Calculated properties

Calculations on AlGaP2 (P3m1) with PBEsol+D3(BJ) yield a mean atomic volume of 20 Å³/atom. With r²SCAN, we obtain for Ru3WO8 (P2/m) a unit-cell edge length a of 4.582 angstrom, a lattice constant b of 3.055 angstrom, a unit cell dimension c of 9.208 angstrom, a mass density of 7.923 g/cc, an average nearest-neighbour interatomic distance of 1.932 angstrom and a lattice parameter β (conventional cell) of 90.53 deg. Calculations on FeAgLiTe2 (C2/m) (external pressure of 3 GPa) with PBEsol (remark: not the ground state) yield a maximum first-shell bond length around lithium of 2.645 angstrom and a volumetric strain of -6.781 %. With PBE+D3(BJ), we obtain for NiSbTe4 (P2/m) (+1.6% uniaxial strain along [100]) a maximum first-shell bond length around nickel of 2.654 angstrom. Calculations on tetragonal NbNaO3 (P4/mbm) (+1% isotropic strain within the (100) plane) with PET-OMAD-S+D3(BJ) (machine-learned potential) yield a strain-induced change in total energy of 2.574 meV per atom and an average in-plane normal stress (+ tensile, − compressive) of 3.450 GPa. With PBEsol, we obtain for AlInCu2Se4 (I-4) (uniaxial strain ∥ [100]: -3%) (remark: doubtful: the gap is so narrow that the bands may be inverted) an average electron effective mass of 0.04 m₀. With PBEsol, we obtain for IrNiGeSi (Pm) a mass density of 10.61 g/cc, an average nearest-neighbour interatomic distance of 2.368 angstrom, a unit-cell edge length a of 5.277 angstrom, a lattice constant b of 3.508 angstrom, a unit cell dimension c of 5.945 angstrom and a lattice parameter β (conventional cell) of 90.90 deg. Calculations on ZnNi (R-3m) with SevenNet-l3i5 (machine-learned potential) yield a formation enthalpy of -0.2 eV per atom. With PET-OMat-S (machine-learned potential), we obtain for Ga2InScO6 (R3) (sheared by +4.5% between the [1-100] and [11-20] axes) a strain-induced change in total energy of 5.348 meV per atom and a shear component of the stress tensor of 3.377 GPa. Calculations on Bi2SiWO8 (Pm) with PBE yield a computed E_gap of 1.6 eV. With PBEsol, we obtain for BiPb5 (R32) an electronic density of states near the Fermi level (within about 0.2 eV) of 0.491 states/eV per atom. Experimentally, unstrained Ti (P63/mmc) has a volume of 17.64 Å³/atom (diffraction). With PBEsol, we obtain for alpha-Ti (P6_3/mmc) (+0.8% isotropic strain within the (0001) plane) a mean atomic volume of 17 Å³/atom. Calculations on ZnCd2Te3 (P3m1) (-2.4% isotropic strain within the (0001) plane) with PBE yield a strain-induced change in total energy of 9.401 meV per atom and an average in-plane normal stress (+ tensile, − compressive) of -1.780 GPa. Calculations on La2BeSb2Te (P-6m2) (external pressure of 1.5 GPa) with r²SCAN yield a computed E_gap of 0.8 eV. With PBEsol, we obtain for Ga5AlP6 (C222) (+2.4% biaxial strain in the (001) plane) (remark: doubtful) a mean clamped-ion dielectric constant of 10.47 and a direction-averaged n(0) of 3.236. Calculations on Al3CuPt4 (P3m1) with MACE-MPA-0 (machine-learned potential) yield a softest optical mode frequency at q = 0 (negative if unstable) of 39.54 cm⁻¹. With PBEsol, we obtain for InBN2 (Pmn2_1) a formation enthalpy of -0.2 eV per atom. Calculations on Cu6SbAsSe8 (Amm2) (+1.5% isotropic strain within the (001) plane) with PET-OMat-S (machine-learned potential) yield a strain-induced change in total energy of 1.846 meV per atom and an average in-plane normal stress (+ tensile, − compressive) of 0.889 GPa. With LDA, we obtain for TiZr2Se6 (R-3) a formation enthalpy of -1.3 eV per atom. With optB86b-vdW, we obtain for Sn2Pb3Si3 (P3m1) (remark: doubtful: it includes the strain energy of another functional's geometry) a formation enthalpy of 0.2 eV per atom. With r²SCAN, we obtain for ZrMg2SiO6 (R3) (in the Mg2TiSiO6 lattice) (remark: doubtful) a harmonic mean of the directional hole effective masses of 2.416 m₀. Calculations on HgZnTe2 (P3m1) with PBEsol yield a compression modulus of 44 GPa. With r²SCAN, we obtain for FeSbS2Te2 (P-6m2) (remark: doubtful: it includes the strain energy of another functional's geometry) a formation enthalpy of 0.1 eV per atom. Calculations on Ni2Co4MoTa (Amm2) (-0.8% isotropic strain within the (010) plane) with PET-OMat-S (machine-learned potential) yield a strain-induced change in total energy of 1.970 meV per atom and an average in-plane normal stress (+ tensile, − compressive) of -3.376 GPa.